Simulation summary

When As2B3Sb (#44) (+2.4% biaxial strain in the (010) plane, other dimensions held) is calculated with r²SCAN+rVV10, the calculated lowest direct band-gap energy E_dir is 1.513 eV.

When Bi2KNbO6 (#12) is calculated with PBE0, the calculated lowest direct band-gap energy E_dir is 5.194 eV.

Experiment gives unstrained ScNbO4 (monoclinic wolframite-type, P2/c) a band gap of 4.8 eV (powder, UV-vis diffuse reflectance). When ScNbO4 (C2/m) (+1.6% biaxial strain in the (001) plane) is calculated with GW (G0W0 from PBEsol), the calculated lowest direct band-gap energy E_dir is 5.547 eV.

In experiments on unstrained SiO2 (P42/mnm), the optical gap is 8.75 eV (single crystal, 290 K, optical absorption threshold). When SiO2 (I-42d) (+2% uniaxial strain along [110]) is calculated with HISS, the calculated lowest direct band-gap energy E_dir is 8.426 eV.